Calculated properties

crystal  symmetry  case  experiment  functional  remark  theoretical bandgap [eV]
tetragonal silver indium selenide(110) surface  -  6.4 Å film  bulk AgInSe2 (I-42d): band gap 1.2 eV (powder, optical band gap)  DFT-HSE06  -  2.3
cubic TcCaF₆  Fm3̄m, cubic  -  -  mBEEF  -  0.0
trigonal bismuth selenobromide  P3m1, trigonal  isolated sheet, 2 layers  bulk BiSeBr (Pnma): band gap 1.5 eV (experimental value quoted from Springer Materials)  r2SCAN+D3(BJ)  -  1.6
monoclinic HgBa₂O₃  C2/c, monoclinic  -  -  DFT-r2SCAN  -  1.6
rhombohedral Cu₇Ag₂(112̄0) surface  R3̄, rhombohedral  9.1 Å film  -  DFT-r2SCAN  -  0.0
orthorhombic Ga₅Sb₃Se₃  Pmm2, orthorhombic  -  -  HSE12s  -  0.8
orthorhombic Ru₃TiP₂(010) surface  Pmc2₁, orthorhombic  6.8 Å film  -  DFT-r2SCAN  -  0.0
cubic InZnLaMg(110) surface  F4̄3m, cubic  7.7 Å film  -  DFT-r2SCAN  -  0.0
NaAg2Cl3  I4/mmm  (100) surface, 3.9 Å film  -  DFT-HSE06  -  3.7
monoclinic Y₄N₂Te₃(010) surface  C2/m, monoclinic  8.1 Å film  -  HSEsol  -  1.9
Ti3W2Zn  -  (110) film, about 9 Å thick, with Zr for the outermost Ti  -  PBEsol+DMFT  -  0.0
IrGeSe  -  (001) thin film, about 14 Å thick (on the ordered crystal's own axes), with S for the outermost Se  -  HISS  -  0.0
cubic Au₃In  Fm3̄m, cubic  -  -  PBEsol+SOC  -  0.0
triclinic CuSc₂LuO₆  P1̄, triclinic  -  -  DFT-r2SCAN  -  0.7
ordered InP₀.₅Sb₀.₅  -  (110) thin film, about 9 Å thick, with N for the outermost P  -  DFT-r2SCAN  -  0.7
SrRu2O6  P-31m  (11-20) surface, 10.5 Å film  bulk SrRu2O6 (P-31m): band gap 0.4 eV (single crystal, 10 K, Ru L3 RIXS)  HSEsol  doubtful: the run may have ended in a false, metastable or unconverged electronic or spin state  0.0